First-principles data

formula  symmetry  case  functional  cell volume per atom [Å^3/atom]  observed
BaSr2PbSb2O  I4mm  -  r²SCAN  31.2  -
rock-salt germanium(II) telluride  -  -  r²SCAN+rVV10  26.1  volume 27.16 Å³/atom (diffraction)
Sc4PSe3  Pm-3m  (111) plane strained biaxially by -1%  DFT-LDA  18.6  -
Ti2InC MAX phase  -  uniaxial strain ∥ [0001]: -1.5%  GGA-PBEsol  14.5  -
B2 VRu  Pm-3m  +4.5% uniaxial strain along [111]  optB88-vdW  13.9  unstrained VRu (Pm-3m): volume 13.37 Å³/atom (diffraction)
Na3In3SeS5  P31m  under 1 GPa  PET-OMAD-S (machine-learned potential)  21.0  -
γ-gallium monoselenide  -  uniaxial strain ∥ [1-100]: -2%  SevenNet-l3i5+D3(BJ) (machine-learned potential)  24.3  unstrained GaSe (P63/mmc): volume 24.24 Å³/atom (diffraction)
KBaHgSb  F-43m  -  GGA-PBEsol  34.1  -
Zn5S4Se  R3m  -  PET-OMat-S (machine-learned potential)  20.9  -
Sc4Ga2N  I4/mmm  -  r²SCAN  18.7  -
BaCa4Cd  P4/mmm  (001) plane strained biaxially by -3%  GGA-PBEsol  37.7  -
InGaSTe  P-3m1  -1% biaxial strain in the (0001) plane  HSE06+D3(BJ)  26.3  -